formula; space group; system; theory; remark; result; experiment
zinc-blende GaN; F-43m; +1% biaxial strain in the (001) plane; PET-MAD-S 1.6 (machine-learned potential); -; "strain energy 1.908 meV per atom; average in-plane stress (σxx + σyy)/2 (tensile > 0) 2.596 GPa"; -
MoP; #109; -; r2SCAN; -; lowest zone-centre optic mode frequency (negative when imaginary) 149.7 cm⁻¹; -
wurtzite HgTe; #186; cell parameters taken from CdTe; PBEsol; doubtful; "elastic constant C44 11.05 GPa; νH 0.370; polycrystalline P-wave velocity 2.768 km s⁻¹; speed of sound (shear waves, polycrystal) 1.259 km s⁻¹; ΘD (elastic) 130.1 K"; "unstrained HgTe (F-43m): Poisson's ratio 0.344 (isotropic average of measured elastic constants), longitudinal speed of sound 2.76 km/s (298 K); unstrained HgTe (sphalerite, F-43m): Debye temperature 144 K (0 K)"
HfTiO4; #26; -; r2SCAN+D3(BJ)-ATM; -; calculated minimum direct band gap 3.518 eV; -
Zr2Se3Te; #8; under biaxial strain of -1% in the (100) plane; LDA; -; atomic volume 24.8 A^3/atom; -
La2ZnTi3O10; #119; P = 4 GPa; LDA; -; calculated minimum direct band gap 2.158 eV; -
cubic LaTiO3; Pm-3m; -; PBE; -; density of states within about 0.2 eV of the Fermi energy 0.398 states/eV per atom; -
FeSb2; #58; relaxed from Pnn2; PBEsol; -; formation energy from the elements -0.10 eV/atom; formation enthalpy -15.1 kJ/mol (298 K)
Zr2CN; #123; -3% uniaxial strain parallel to [001]; r2SCAN; -; atomic volume 12.3 A^3/atom; -
MoS2; -; 2D slab, in-plane εxx = εyy = -1.2%; HSE06@PBE; -; ionization energy 6.03 eV; -
wurtzite InSb; -; under biaxial strain of -1% in the (11-20) plane; MACE-MPA-0 (machine-learned potential); without LO-TO splitting; highest-frequency Γ mode without LO–TO splitting 176 cm⁻¹; unstrained InSb (zincblende, F-43m): highest zone-centre phonon 179.6 cm⁻¹ (300 K, polarized micro-Raman)
CaMgW2O8; I-4; -; PBEsol; doubtful; orientationally averaged effective hole mass (harmonic average) 1.931 m_e; -
K2TeBr6; #225; P = 2 GPa; MACE-MPA-0 (machine-learned potential); -; atomic volume 32.7 A^3/atom; K2TeBr6 (P21/c) at ambient pressure: volume 33.61 Å³/atom (diffraction)
Cs2NaAlCl6; #225; under biaxial strain of -1% in the (001) plane; PBE+D3(BJ); -; electron band mass 0.44 m_e; -
GaAlBi2; #156; -3% uniaxial strain parallel to [0001]; PET-OMat-S (machine-learned potential); -; "strain energy 6.249 meV per atom; uniaxial stress σ (positive in tension) -1.990 GPa"; -
BaAl2ZrO6; #121; -; PBEsol; -; orientationally averaged effective hole mass (harmonic average) 0.969 m_e; -
Ga4TeSeS2; #156; under biaxial strain of +0.8% in the (0001) plane; HSE06@PBE; -; calculated electronic band gap 1.05 eV; -
body-centered cubic V; -; under biaxial strain of +1% in the (110) plane; r2SCAN; -; atomic volume 13.4 A^3/atom; unstrained V (Im-3m): volume 13.72 Å³/atom (diffraction)
BaPbH6; R-3m; -; SevenNet-0 (machine-learned potential); without LO-TO splitting; highest-frequency Γ mode without LO–TO splitting 1484 cm⁻¹; -
In4ScAlN6; #156; P = 5 GPa; PBEsol; -; "lattice constant a 3.419 Å; lattice constant c 16.54 Å; volumetric mass density 6.100 g/cm³; mean nearest-neighbor separation 2.049 Å; distance from indium to the closest atom in its first coordination shell 2.106 Å; longest center-to-vertex distance in the In coordination polyhedron 2.165 Å"; -
LaYF6; #10; -; PET-MAD-S 1.6 (machine-learned potential); -; atomic volume 16.2 A^3/atom; -
MoPb2; #180; -; MACE-MPA-0 (machine-learned potential); -; formation energy from the elements 0.75 eV/atom; -
ZrTi3O8; P2/m; -3% biaxial strain in the (010) plane, other dimensions held; rigid-ion Morse (force field); -; "strain energy 37.02 meV per atom; average in-plane stress (σxx + σyy)/2 (tensile > 0) -19.32 GPa"; -
4H-SiC; P63mc; +2.4% shear strain between [11-20] and [1-100]; HSE06@PBE; -; calculated minimum direct band gap 4.331 eV; unstrained SiC (cubic, F-43m): smallest direct gap 6.0 eV (300 K)